First-principles data

| crystal | space group | system | method | remark | highest zone-center phonon frequency [cm-1] | experimental value |
|---|---|---|---|---|---|---|
| Ga3Al3TeSe2S3 | #157 | under biaxial strain of -2% in the (0001) plane | r2SCAN+D3(BJ) | without LO-TO splitting | 443 | - |
| ordered CdS0.75Se0.25 | #8 | - | r²SCAN | without LO-TO splitting | 287 | - |
| MgGa2O4 | Cmcm | on the lattice of MgAl2O4 | PBEsol | without LO-TO splitting | 783 | unstrained MgGa2O4 (alloy, Fd-3m): highest zone-centre phonon = 744 cm⁻¹ (Raman) |
| PdO2 | #164 | - | rVV10 | doubtful: it relaxed to a cell whose proportions differ from the given one's by over 8%; without LO-TO splitting | 546 | - |